Simulation summary

rev-vdW-DF2 gives CuGeSb2S5 (P3m1, No. 156) a volume of 20.7 Å³ per atom.
PBE+D3(BJ) predicts that CsCNS (Pnma, No. 62) (-0.5% biaxial strain in the (001) plane) has an electron effective mass of 0.91 electron masses.
EAM (force field) gives Mg4Ag3Au (Im-3m, No. 229) a volume of 19.5 Å³ per atom.
GGA-PBEsol predicts that MnN2O6 (Pa-3) (+2% uniaxial strain along [111]) has a magnetic moment of 0.56 μB per atom.
SCAN predicts that BaIn4Si3 (P4/mmm) (remark: doubtful: it includes the strain energy of another functional's geometry) has a formation energy of 0.02 eV per atom.
LAK gives Co2PtNi (Pmmm) a density of states within about 0.2 eV of the Fermi level of 0.664 states/eV per atom, a mean Fermi velocity of 3.842 10⁵ m/s, a spin polarisation near the Fermi level of -63.26 % and a largest spin moment on one atom of 2.080 μB.
PET-MAD-S 1.6+D3(BJ) (machine-learned potential) predicts that ZnSiN2 (R3m, No. 160) has a shear modulus (Hill average) of 99.82 GPa, a Young's modulus (Hill average) of 255.2 GPa, an elastic constant C11 of 355.1 GPa, an elastic constant C12 of 116.0 GPa, an elastic constant C13 of 99.84 GPa and an elastic constant C33 of 387.2 GPa.
GGA-PBE gives Sr2NiTeO6 (I4/m, No. 87) (-1% uniaxial strain along [001]) (remark: not the ground state) a magnetic moment of 0.20 μB per atom.
DFT-LDA gives rhombohedral KNbO3 (at 6 GPa) a static dielectric constant of 114.8. Measurements on KNbO3 (Amm2) at ambient pressure find a static permittivity of 700 (293 K, approximate value).
HSE predicts that LuOBiS2 (P4/nmm, No. 129) (on the lattice of LaOBiS2) has a theoretical band gap of 1.31 eV.
LAK predicts that wurtzite Si0.5Ge0.5 has a volume of 22.0 Å³ per atom.
r²SCAN predicts that ZrWMo4N6 (P3m1, No. 156) has a theoretical band gap of 0.00 eV.
HSE06+D3(BJ)-ATM gives zinc-blende GeC (F-43m, No. 216) a theoretical smallest direct gap of 4.258 eV.
GGA-PBE gives ordered Sn0.5Ge0.5S (P4/mmm, No. 123) a density of 4.679 g/cm³, a mean distance to the nearest neighbour of 2.828 Å, a lattice constant a of 4.003 Å, a lattice constant c of 5.657 Å and a mean distance from the S site to its 6 nearest neighbours of 2.830 Å.
r²SCAN gives B2 RuAl (+2.4% biaxial strain in the (001) plane, other dimensions held) a density of states within about 0.2 eV of the Fermi level of 0.802 states/eV per atom, a mean Fermi velocity of 5.492 10⁵ m/s, an energy relative to the unstrained cell of 21.73 meV/atom and a mean in-plane stress, positive in tension of 10.70 GPa.
GGA-PBEsol gives ordered CdSe0.5Te0.5 (P-4m2, No. 115) a formation energy of -0.46 eV per atom.
DFT-LDA gives ordered Hf0.5Ti0.5O2 (I41/a, No. 88) a formation energy of -3.72 eV per atom. Experiment gives HfTiO4 (orthorhombic alpha-PbO2 type, disordered, Pbcn) a formation enthalpy of -2034 kJ/mol, or -3.513 eV/atom (powder, 298 K, oxide-melt solution calorimetry with tabulated oxide enthalpies).
GGA-PBEsol gives HfTiWC (P-6m2) a volume of 14.8 Å³ per atom.
MACE-MPA-0 (machine-learned potential) predicts that fluorite-type PtAl2 (+2% biaxial strain in the (001) plane) (remark: without LO-TO splitting) has a highest zone-center phonon of 295 cm⁻¹.
GGA-PBEsol gives GeSc2Se2Te2 (R3m, No. 160) a theoretical band gap of 0.00 eV.
HSE06@PBE gives zinc-blende ZnSe (F-43m) a theoretical band gap of 2.36 eV. In the lab, ZnSe (F-43m) shows a band gap of 2.7 eV (p-type).
GGA-PBE predicts that Zr3Sn (Fm-3m) has a volume of 22.7 Å³ per atom. As measured, Zr3Sn (Pm-3n) has a volume of 22.31 Å³/atom (diffraction).
r²SCAN predicts that beta-tin Ge (I41/amd, No. 141) has a density of 6.491 g/cm³, a mean distance to the nearest neighbour of 2.659 Å, a lattice constant a of 5.128 Å, a lattice constant c of 2.827 Å and a mean distance from the Ge site to its 6 nearest neighbours of 2.715 Å. In the lab, Ge (α, Fd-3m) shows a density of 5.32 g/cm³.
GGA-PBEsol gives BaB6 (Pm-3m, No. 221) (-2.4% biaxial strain in the (110) plane) a lowest optical phonon at the zone centre (negative if imaginary) of 180.5 cm⁻¹.